Computed values

Crystal  Space group  Method  Remark  Result  lab value
Ti₂Nb₂N₃  C2/m  MACE-MPA-0 (machine-learned potential)  -  modulus of rigidity (Hill average) 116.2 GPa; Young's modulus (Voigt–Reuss–Hill average) 300.9 GPa; Voigt-Reuss-Hill Poisson ratio ν_VRH 0.295; aggregate compressional wave velocity VP 7.681 km s⁻¹; polycrystalline shear wave velocity 4.141 km s⁻¹; θD from elastic constants 612.7 K  -
Zn2ZrTiO6  R3  SevenNet-l3i5+D3(BJ) (machine-learned potential)  -  modulus of rigidity (Hill average) 62.78 GPa; Young's modulus (Voigt–Reuss–Hill average) 169.0 GPa; elastic stiffness coefficient c11 290.2 GPa; elastic stiffness coefficient c12 160.9 GPa; elastic stiffness coefficient c13 130.4 GPa; elastic stiffness coefficient c33 235.8 GPa  -
NbCoSi₂  P4/nmm  PET-OMat-S (machine-learned potential)  -  modulus of rigidity (Hill average) 108.3 GPa; Young's modulus (Voigt–Reuss–Hill average) 267.6 GPa; elastic stiffness coefficient c11 284.8 GPa; elastic stiffness coefficient c12 132.0 GPa; elastic stiffness coefficient c13 105.5 GPa; elastic stiffness coefficient c33 266.4 GPa  -
Rh₂CdAu₃Zn₆  I4mm  PET-OMat-S (machine-learned potential)  -  modulus of rigidity (Hill average) 30.25 GPa; Young's modulus (Voigt–Reuss–Hill average) 82.93 GPa; highest Γ-point phonon frequency of the simulation cell 222.3 cm⁻¹; alloy formation enthalpy from the P4/mmm parent compounds RhAu₂Zn₃ and RhCd₂Zn₃ -8.020 meV/atom; Voigt-Reuss-Hill Poisson ratio ν_VRH 0.371; aggregate compressional wave velocity VP 3.588 km s⁻¹  -
Cd₄Zn₂STe₅  P3m1  Stillinger-Weber (force field)  -  modulus of rigidity (Hill average) 21.51 GPa; Young's modulus (Voigt–Reuss–Hill average) 56.32 GPa; elastic stiffness coefficient c11 80.57 GPa; elastic stiffness coefficient c12 36.19 GPa; elastic stiffness coefficient c13 31.38 GPa; elastic stiffness coefficient c33 83.29 GPa  -
W2MnCr3  Amm2  MACE-MPA-0 (machine-learned potential)  -  modulus of rigidity (Hill average) 99.98 GPa; Young's modulus (Voigt–Reuss–Hill average) 265.2 GPa; Voigt-Reuss-Hill Poisson ratio ν_VRH 0.326; aggregate compressional wave velocity VP 5.670 km s⁻¹; polycrystalline shear wave velocity 2.881 km s⁻¹; θD from elastic constants 405.8 K  -
Ag₂SbAlTe₄  I-4  PET-OMat-S (machine-learned potential)  doubtful: the cell is unstable against strain in DFT  modulus of rigidity (Hill average) 6.36 GPa; Young's modulus (Voigt–Reuss–Hill average) 18.05 GPa; elastic stiffness coefficient c11 43.95 GPa; elastic stiffness coefficient c12 32.68 GPa; elastic stiffness coefficient c13 33.59 GPa; elastic stiffness coefficient c33 47.83 GPa  -
PbCl2-type calcium fluoride  -  r2SCAN  -  modulus of rigidity (Hill average) 36.37 GPa; Young's modulus (Voigt–Reuss–Hill average) 95.86 GPa; ΔE vs. fluorite phase 35.62 meV/atom; Voigt-Reuss-Hill Poisson ratio ν_VRH 0.318; aggregate compressional wave velocity VP 6.234 km s⁻¹  CaF2 (Fm-3m): shear modulus 42.7 GPa, Young's modulus 98.6 GPa (298 K, Irtran 3); CaF2 (fluorite, Fm-3m): Poisson's ratio 0.29 (isotropic polycrystal average), longitudinal speed of sound 6.66 km/s (polycrystal)
TaV₅W₂  I4/mmm  PET-MAD-S 1.6 (machine-learned potential)  -  modulus of rigidity (Hill average) 50.82 GPa; Young's modulus (Voigt–Reuss–Hill average) 139.1 GPa; elastic stiffness coefficient c11 261.3 GPa; elastic stiffness coefficient c12 133.7 GPa; elastic stiffness coefficient c13 134.2 GPa; elastic stiffness coefficient c33 262.1 GPa  -
CoCuIn₂  Imm2  MACE-MPA-0 (machine-learned potential)  -  modulus of rigidity (Hill average) 36.79 GPa; Young's modulus (Voigt–Reuss–Hill average) 95.57 GPa; Voigt-Reuss-Hill Poisson ratio ν_VRH 0.299; aggregate compressional wave velocity VP 3.941 km s⁻¹; polycrystalline shear wave velocity 2.111 km s⁻¹; θD from elastic constants 269.3 K  -
ordered Ge₀.₂₅Si₀.₇₅  P2/m  PBEsol  -  modulus of rigidity (Hill average) 59.23 GPa; Young's modulus (Voigt–Reuss–Hill average) 145.0 GPa; Voigt-Reuss-Hill Poisson ratio ν_VRH 0.224; HV (empirical estimate) 8.944 GPa; aggregate compressional wave velocity VP 7.268 km s⁻¹  -
TiIrNiGe  I-4m2  PET-OMat-S (machine-learned potential)  -  modulus of rigidity (Hill average) 53.56 GPa; Young's modulus (Voigt–Reuss–Hill average) 147.4 GPa; elastic stiffness coefficient c11 232.3 GPa; elastic stiffness coefficient c12 198.0 GPa; elastic stiffness coefficient c13 158.4 GPa; elastic stiffness coefficient c33 299.0 GPa  -
MnAl5  P-62m  LDA  -  modulus of rigidity (Hill average) 67.50 GPa; Young's modulus (Voigt–Reuss–Hill average) 171.9 GPa; elastic stiffness coefficient c11 223.3 GPa; elastic stiffness coefficient c12 101.8 GPa; elastic stiffness coefficient c13 63.23 GPa; elastic stiffness coefficient c33 234.5 GPa  -
Sn3Ge2Si  I-4m2  rev-vdW-DF2  -  modulus of rigidity (Hill average) 29.31 GPa; Young's modulus (Voigt–Reuss–Hill average) 72.35 GPa; elastic stiffness coefficient c11 87.93 GPa; elastic stiffness coefficient c12 17.67 GPa; elastic stiffness coefficient c13 30.70 GPa; elastic stiffness coefficient c33 74.10 GPa  -
PbCd3Se2S2  C2  SevenNet-0+D3(BJ) (machine-learned potential)  -  modulus of rigidity (Hill average) 7.41 GPa; Young's modulus (Voigt–Reuss–Hill average) 21.02 GPa; highest Γ-point phonon frequency of the simulation cell 258.3 cm⁻¹; alloy formation enthalpy from the I-42m parent compounds PbCd₃Se₄ and PbCd₃S₄ -2.608 meV/atom; Voigt-Reuss-Hill Poisson ratio ν_VRH 0.418; aggregate compressional wave velocity VP 3.093 km s⁻¹  -
Zn2Cu3Ge  R-3m  PET-OMat-S (machine-learned potential)  -  modulus of rigidity (Hill average) 39.78 GPa; Young's modulus (Voigt–Reuss–Hill average) 106.0 GPa; elastic stiffness coefficient c11 147.8 GPa; elastic stiffness coefficient c12 79.08 GPa; elastic stiffness coefficient c13 75.49 GPa; elastic stiffness coefficient c33 203.5 GPa  -
Au₅Cu₄  I4/mmm  MACE-MPA-0 (machine-learned potential)  -  modulus of rigidity (Hill average) 27.80 GPa; Young's modulus (Voigt–Reuss–Hill average) 77.98 GPa; elastic stiffness coefficient c11 154.2 GPa; elastic stiffness coefficient c12 118.7 GPa; elastic stiffness coefficient c13 127.4 GPa; elastic stiffness coefficient c33 142.2 GPa  -
TaNbVW  F-43m  MACE-MPA-0 (machine-learned potential)  -  modulus of rigidity (Hill average) 45.46 GPa; Young's modulus (Voigt–Reuss–Hill average) 127.6 GPa; elastic stiffness coefficient c11 340.1 GPa; elastic stiffness coefficient c12 159.5 GPa; elastic stiffness coefficient c44 27.62 GPa; Voigt-Reuss-Hill Poisson ratio ν_VRH 0.403  -
ordered Hf₀.₈Zr₀.₂  I4/m  SevenNet-l3i5 (machine-learned potential)  -  modulus of rigidity (Hill average) 23.89 GPa; Young's modulus (Voigt–Reuss–Hill average) 66.57 GPa; elastic stiffness coefficient c11 135.0 GPa; elastic stiffness coefficient c12 88.61 GPa; elastic stiffness coefficient c13 88.52 GPa; elastic stiffness coefficient c33 134.9 GPa  -
TiTaW₂Mo₄  R-3m  PET-MAD-S 1.6 (machine-learned potential)  -  modulus of rigidity (Hill average) 87.80 GPa; Young's modulus (Voigt–Reuss–Hill average) 228.5 GPa; elastic stiffness coefficient c11 306.3 GPa; elastic stiffness coefficient c12 131.6 GPa; elastic stiffness coefficient c13 138.2 GPa; elastic stiffness coefficient c33 295.7 GPa  -
LiAgZnSiSe₄  I-4  PET-MAD-S 1.6+D3(BJ) (machine-learned potential)  -  modulus of rigidity (Hill average) 19.76 GPa; Young's modulus (Voigt–Reuss–Hill average) 52.40 GPa; elastic stiffness coefficient c11 67.76 GPa; elastic stiffness coefficient c12 46.10 GPa; elastic stiffness coefficient c13 38.03 GPa; elastic stiffness coefficient c33 71.43 GPa  -
La₂Zr₃Zn₂  R3m  PET-MAD-S 1.6 (machine-learned potential)  -  modulus of rigidity (Hill average) 17.60 GPa; Young's modulus (Voigt–Reuss–Hill average) 47.72 GPa; elastic stiffness coefficient c11 99.29 GPa; elastic stiffness coefficient c12 47.62 GPa; elastic stiffness coefficient c13 31.42 GPa; elastic stiffness coefficient c33 83.13 GPa  -
cubic Laves phase NbCr₂  -  PET-OMAD-S (machine-learned potential)  -  modulus of rigidity (Hill average) 20.43 GPa; Young's modulus (Voigt–Reuss–Hill average) 59.02 GPa; elastic stiffness coefficient c11 208.0 GPa; elastic stiffness coefficient c12 163.2 GPa; elastic stiffness coefficient c44 19.20 GPa; Voigt-Reuss-Hill Poisson ratio ν_VRH 0.445  shear modulus 81.7 GPa (experiment quoted from Thoma et al. 1997), Young's modulus 214.1 GPa (experiment quoted from Chu et al. 1995), Poisson's ratio 0.34 (experiment quoted from Chu et al. 1995)
AuSn₂Sb  R3m  PET-OMAD-S (machine-learned potential)  -  modulus of rigidity (Hill average) 14.47 GPa; Young's modulus (Voigt–Reuss–Hill average) 40.23 GPa; elastic stiffness coefficient c11 74.01 GPa; elastic stiffness coefficient c12 47.28 GPa; elastic stiffness coefficient c13 57.24 GPa; elastic stiffness coefficient c33 85.16 GPa  -
MgGeSe₃  R-3  MACE-MPA-0 (machine-learned potential)  -  modulus of rigidity (Hill average) 12.89 GPa; Young's modulus (Voigt–Reuss–Hill average) 35.66 GPa; elastic stiffness coefficient c11 78.60 GPa; elastic stiffness coefficient c12 52.17 GPa; elastic stiffness coefficient c13 33.96 GPa; elastic stiffness coefficient c33 67.70 GPa  -
In₄TeSe₂S  Cm  PET-MAD-S 1.6+D3(BJ) (machine-learned potential)  -  modulus of rigidity (Hill average) 15.30 GPa; Young's modulus (Voigt–Reuss–Hill average) 38.91 GPa; Voigt-Reuss-Hill Poisson ratio ν_VRH 0.272  -
TaW₂Mo₅  I4/mmm  PET-OMat-S (machine-learned potential)  -  modulus of rigidity (Hill average) 114.4 GPa; Young's modulus (Voigt–Reuss–Hill average) 298.8 GPa; elastic stiffness coefficient c11 443.9 GPa; elastic stiffness coefficient c12 161.4 GPa; elastic stiffness coefficient c13 161.7 GPa; elastic stiffness coefficient c33 444.1 GPa  -
NaLi2KI4  I-42m  SevenNet-0 (machine-learned potential)  -  modulus of rigidity (Hill average) 4.22 GPa; Young's modulus (Voigt–Reuss–Hill average) 11.20 GPa; elastic stiffness coefficient c11 13.70 GPa; elastic stiffness coefficient c12 8.78 GPa; elastic stiffness coefficient c13 9.13 GPa; elastic stiffness coefficient c33 15.26 GPa  -
AgLuZn  P-62m  SevenNet-l3i5 (machine-learned potential)  doubtful: it relaxed to a cell whose proportions differ from the given one's by over 8%  modulus of rigidity (Hill average) 20.01 GPa; Young's modulus (Voigt–Reuss–Hill average) 55.25 GPa; elastic stiffness coefficient c11 109.3 GPa; elastic stiffness coefficient c12 64.58 GPa; elastic stiffness coefficient c13 68.89 GPa; elastic stiffness coefficient c33 79.53 GPa  -
Hf2CrN  R-3m  PET-OMat-S (machine-learned potential)  -  modulus of rigidity (Hill average) 63.73 GPa; Young's modulus (Voigt–Reuss–Hill average) 162.4 GPa; elastic stiffness coefficient c11 234.9 GPa; elastic stiffness coefficient c12 59.32 GPa; elastic stiffness coefficient c13 53.86 GPa; elastic stiffness coefficient c33 275.3 GPa  -
BaMg₂Ag₄  I4/mmm  PBEsol  -  modulus of rigidity (Hill average) 22.89 GPa; Young's modulus (Voigt–Reuss–Hill average) 60.49 GPa; elastic stiffness coefficient c11 98.93 GPa; elastic stiffness coefficient c12 48.43 GPa; elastic stiffness coefficient c13 29.48 GPa; elastic stiffness coefficient c33 97.53 GPa  -
MgTiPdIn  P4mm  PET-OMat-S (machine-learned potential)  -  modulus of rigidity (Hill average) 35.71 GPa; Young's modulus (Voigt–Reuss–Hill average) 92.51 GPa; elastic stiffness coefficient c11 111.0 GPa; elastic stiffness coefficient c12 57.11 GPa; elastic stiffness coefficient c13 58.73 GPa; elastic stiffness coefficient c33 106.9 GPa  -